Calculated properties

Compound & Space group & System & Theory & Remark & Result & observed \\
\hline
Ba11InSb2As7 & Iba2, No. 45 & - & DFT-HSE06 & - & computed direct gap Eg^dir 1.47 eV & - \\
Zr2Co2SnTe & Pmc2_1, No. 26 & - & r2SCAN+rVV10 & - & V/N 17.8 Å3/atom & - \\
La3Zn2N3 & I4/mmm, No. 139 & - & DFT-r2SCAN & - & formation energy -1.13 eV atom⁻¹ & - \\
Hf2Ta2C2AsP & P-6m2, No. 187 & - & DFT-PBEsol & - & B0 222 GPa & - \\
NaAuSn2Cl6 & Pa-3, No. 205 & - & DFT-r2SCAN & - & B0 9 GPa & - \\
CoGeTe & Pbca, No. 61 & - & r2SCAN+rVV10 & - & B0 116 GPa & - \\
HfTaZnGa4Ge & P2 & spin-orbit: if heavy & the Boltzmann equation for a metal (on r2SCAN's electron-phonon coupling, with PBEsol's spin-orbit correction) & - & intrinsic (phonon-limited) resistivity ρ at room temperature 17.66 uOhm cm; ρph(300 K) along the best-conducting direction (r2SCAN, SOC-corrected where applicable) 15.37 uOhm cm; ρ_max/ρ_min over directions (r2SCAN, SOC-corrected where applicable) 1.35; electron mean free path λ at room temperature (r2SCAN, with any SOC correction) 16.0 nm; τ_Drude (300 K, r2SCAN, SOC-corrected where applicable) 20.5 fs; 300 K resistivity of 8-nm-wide square nanowires from r2SCAN, corrected for spin-orbit interaction where applicable 38.3 uOhm cm & - \\
CrV(BO3)2 & R-3, No. 148 & - & r2SCAN+U & - & net magnetic moment μ 0.50 μB/atom & - \\
CuAg2Zn3 & P-62m, No. 189 & - & DFT-r2SCAN & - & RMS Fermi velocity vF,rms 11.20 10⁵ m/s & - \\
Pd7Se2 & P2_1/c, No. 14 & - & Meep, on r2SCAN & - & extinction ratio of the wire grid at 248 nm 22.0 dB; wire-grid transmittance T at λ = 248 nm 44 % & - \\
Sr2CdSb2 & Cmc2_1, No. 36 & temperature: 600, bands: hse06, carriers: holes, doping: 19 & r2SCAN's bands fitted to HSE06's (with spin-orbit coupling) & - & bandgap of the input band structure (HSE06 with SOC) 0.97 eV & - \\
MgSb2O4 & P42/mbc & - & DFT-HSE06 & - & computed E_gap 3.42 eV & - \\
BaCd2Sb2 & Pnma & - & DFT-r2SCAN & - & Debye average elastic wave velocity (vm) 1.87 km s⁻¹; longitudinal sound velocity along the fastest direction 3.55 km s⁻¹; min. single-crystal sound speed (all directions) 1.55 km s⁻¹; polycrystalline specific acoustic impedance ρv_L 19.6 MRayl; κ_min (Cahill, 300 K) 0.35 W/m·K & - \\
Fe3Co2Ir3 & R-3m, No. 166 & - & DFT-r2SCAN & - & largest local moment 3.30 Bohr magnetons; volume magnetization μ0M 1.85 T; unsigned degree of spin polarisation at EF 69 %; min(E_non-FM) − EFM 76 meV per magnetic atom & - \\
KCuHfTeSe2 & Cmcm & - & r2SCAN+rVV10 & - & density 6.05 g cm⁻³; formation energy with respect to competing phases 19 meV/atom; cohesive energy per atom 4.42 eV atom⁻¹ & - \\
AgBiSnSe3 & P3m1, No. 156 & - & r2SCAN+rVV10 & - & formation energy -0.36 eV atom⁻¹ & - \\
K2AuAl3Te6 & C2/c, No. 15 & temperature: 300 & DFT-r2SCAN & - & κL along the highest-κ direction at room temperature (r2SCAN, BTE) 0.48 W/m·K; lattice contribution to the thermal conductivity at room temperature (directional average, single isotope per element, r2SCAN + BTE) 0.38 W/m·K; four-phonon scattering rate of heat-carrying phonons normalized to their total rate at room temperature (Boltzmann equation, r2SCAN functional) 18.2 %; phonon mean free path at 50% cumulative lattice thermal conductivity at room temperature (BTE, r2SCAN) 22.0 nm; lattice thermal conductivity along the a axis at room temperature from the Boltzmann transport equation with r2SCAN 0.48 W/m·K; b-axis lattice thermal conductivity at room temperature from the Boltzmann transport equation with r2SCAN 0.42 W/m·K & - \\
ZnGa2GeN4 & I-42m, No. 121 & temperature: 300, grain: 1 & DFT-r2SCAN & - & κL along the highest-κ direction at room temperature (r2SCAN, BTE) 91.94 W/m·K; lattice contribution to the thermal conductivity at room temperature (directional average, single isotope per element, r2SCAN + BTE) 98.07 W/m·K; four-phonon scattering rate of heat-carrying phonons normalized to their total rate at room temperature (Boltzmann equation, r2SCAN functional) 3.5 %; phonon mean free path at 50% cumulative lattice thermal conductivity at room temperature (BTE, r2SCAN) 352.9 nm; lattice thermal conductivity along the a axis at room temperature from the Boltzmann transport equation with r2SCAN 86.92 W/m·K; b-axis lattice thermal conductivity at room temperature from the Boltzmann transport equation with r2SCAN 86.92 W/m·K & - \\
LiBeAs & P4/nmm, No. 129 & temperature: 300 & DFT-r2SCAN & - & κL along the highest-κ direction at room temperature (r2SCAN, BTE) 10.56 W/m·K; lattice contribution to the thermal conductivity at room temperature (directional average, single isotope per element, r2SCAN + BTE) 8.65 W/m·K; four-phonon scattering rate of heat-carrying phonons normalized to their total rate at room temperature (Boltzmann equation, r2SCAN functional) 9.4 %; phonon mean free path at 50% cumulative lattice thermal conductivity at room temperature (BTE, r2SCAN) 18.9 nm; lattice thermal conductivity along the a axis at room temperature from the Boltzmann transport equation with r2SCAN 10.56 W/m·K; b-axis lattice thermal conductivity at room temperature from the Boltzmann transport equation with r2SCAN 10.56 W/m·K & - \\
iron tetrafluoride (FeF4) & Fdd2, No. 43 & temperature: 300 & Boltzmann equation in r2SCAN+U & without scattering by spins & isotropically averaged lattice contribution to the thermal conductivity at room temperature (DFT+U, r2SCAN functional) 2.79 W/m·K; κ_lat along the lowest-conductivity axis (T = 300 K, BTE, r²SCAN+U) 1.79 W/m·K; ratio of κph along the most conductive direction to that along the least conductive (300 K, Boltzmann equation, r²SCAN+U) 1.97 & - \\
anticotunnite lithia & - & - & DFT-HSE06 & - & computed direct gap Eg^dir 7.49 eV & - \\
CaAu2Ga8 & I4/mmm, No. 139 & start: r²SCAN & G0W0 from r2SCAN & - & G0W0 electron lifetime at 2 eV 14.7 fs; electron inelastic mean free path λ at 2 eV in the G0W0 approximation 8.5 nm; quasihole lifetime at 2 eV from one-shot GW 10.8 fs; hole λ_inel (2 eV, G₀W₀) 8.2 nm; electron inelastic mean free path λ at 5 eV in the G0W0 approximation 1.5 nm & - \\
dichromium nitride (Cr2N) & P2_1/c, No. 14 & - & DFT-r2SCAN & - & V/N 10.5 Å3/atom & Cr2N (P-31m): volume = 9.97 Å³/atom (diffraction) \\
Sr3CaCo4N4 & Pmmm & temperature: 300 & DFT-r2SCAN & without scattering by spins & κL along the highest-κ direction at room temperature (r2SCAN, BTE) 65.41 W/m·K; lattice contribution to the thermal conductivity at room temperature (directional average, single isotope per element, r2SCAN + BTE) 27.56 W/m·K; lattice thermal conductivity along the a axis at room temperature from the Boltzmann transport equation with r2SCAN 7.69 W/m·K; b-axis lattice thermal conductivity at room temperature from the Boltzmann transport equation with r2SCAN 8.45 W/m·K; κph ∥ c (300 K, BTE, r2SCAN) 65.41 W/m·K & - \\